Computed values

We ran r2SCAN on NbZr₃O₈ (I4/mmm) (external pressure of 6 GPa) and found that its volume per atom is 10.6 Å3/atom.
When InGaSbAs (Cm) is calculated with r²SCAN+D3(BJ), the volume per atom is 28.2 Å3/atom.
We ran LDA on Pb₂SSe (R3̄m) (external pressure of 2 GPa) and found that its volume per atom is 25.0 Å3/atom.
When MoSSe (P3m1) (biaxial ε∥ = +1%, (0001) plane) is calculated with GFN1-xTB (tight binding) (remark: doubtful: it relaxed to a cell whose proportions differ from the given one's by over 8%), the volume per atom is 19.3 Å3/atom.
When Mg₂ZnO₃ (C2/m) (C2/m chemical order, 44% hetero-pairs) is calculated with PBEsol, the volume per atom is 9.5 Å3/atom.
We ran PBE on CaSc₂HfO₆ (P4/mmm) and found that its volume per atom is 12.6 Å3/atom.
We ran PET-OMat-S (machine-learned potential) on anti-rutile Ti₂N (biaxial ε∥ = -0.5%, (001) plane) and found that its volume per atom is 12.3 Å3/atom. Experiment gives unstrained Ti2N (P42/mnm) a volume of 12.37 Å³/atom (diffraction).
When La₅Si₅I₃ (C2/m) is calculated with PET-OMat-S (machine-learned potential), the volume per atom is 29.5 Å3/atom.
When zinc-blende AlP (F-43m) (+1.6% biaxial strain in the (110) plane) is calculated with GFN1-xTB (tight binding), the volume per atom is 22.0 Å3/atom.
We ran SevenNet-0 (machine-learned potential) on YScO3 (P3m1) and found that its volume per atom is 12.7 Å3/atom.
When WC (P6₃mc) is calculated with PBEsol, the volume per atom is 12.4 Å3/atom. In experiments on WC (P-6m2), the volume is 10.38 Å³/atom (300 K, diffraction).
We ran PBE on Y3Ni13C2 (P6/mmm) and found that its volume per atom is 12.7 Å3/atom.
We ran MACE-MPA-0 (machine-learned potential) on SrAl₂ZrO₆ (P4/mmm) (external pressure of 8 GPa) and found that its volume per atom is 9.9 Å3/atom.
When KAuMnS₂ (I4̄m2) is calculated with PET-OMat-S (machine-learned potential) (remark: not the ground state), the volume per atom is 23.2 Å3/atom.
We ran PBE on Mn₂Pt₃C (P4₃32) and found that its volume per atom is 13.4 Å3/atom.
When NbTiAl10 (P312) is calculated with PBEsol, the volume per atom is 16.0 Å3/atom.
We ran SevenNet-0 (machine-learned potential) on SnSiGe₂O₈ (P1̄) and found that its volume per atom is 10.0 Å3/atom.
When MgHg2S2Se (P3m1) (at 2 GPa) is calculated with LDA, the volume per atom is 24.3 Å3/atom.
We ran optB88-vdW on W₂Se₃Te (Imm2) (Imm2 chemical order, 36% hetero-pairs) and found that its volume per atom is 23.0 Å3/atom.
We ran PBEsol on Ba₃CaTa₂O₉ (P3̄m1) and found that its volume per atom is 14.6 Å3/atom.
We ran r²SCAN+D3(BJ)-ATM on Pt₃S₂Se₄ (P3m1) (biaxial ε∥ = +1%, (0001) plane) (remark: doubtful: it relaxed to a cell whose proportions differ from the given one's by over 8%) and found that its volume per atom is 20.6 Å3/atom.
When PbHgSSe (R3m) is calculated with PBE, the volume per atom is 33.2 Å3/atom.
When Pb₃HgS₄ (R3̄m) is calculated with PET-OMat-S (machine-learned potential), the volume per atom is 25.6 Å3/atom.
We ran r2SCAN on simple cubic Sb and found that its volume per atom is 29.4 Å3/atom. Experimentally, it has a volume of 31.55 Å³/atom (diffraction).
When Tl6FeO4 (P63mc) is calculated with PBE+U, the volume per atom is 27.3 Å3/atom.
When W2MoReSe8 (Pm) is calculated with rev-vdW-DF2, the volume per atom is 21.5 Å3/atom.
When Ge₃SSeTe (P3m1) is calculated with PBEsol, the volume per atom is 22.4 Å3/atom.
We ran PBEsol on PdCoOS (R3m) (uniaxially strained by -1.2% along [0001]) and found that its volume per atom is 12.5 Å3/atom.
We ran PET-MAD-S 1.6 (machine-learned potential) on Ga₄SeS₃ (Pm) (remark: doubtful: it relaxed to a cell whose proportions differ from the given one's by over 8%) and found that its volume per atom is 23.8 Å3/atom.
When Hf₂N₂O (Cmc2₁) is calculated with r2SCAN, the volume per atom is 20.1 Å3/atom.
When epsilon-InSe (biaxial ε∥ = +1%, (0001) plane) is calculated with PBE+D3(BJ), the volume per atom is 29.4 Å3/atom.
When TaNbN₂ (P3m1) (uniaxially strained by -1% along [112̄0]) is calculated with rSCAN, the volume per atom is 10.6 Å3/atom.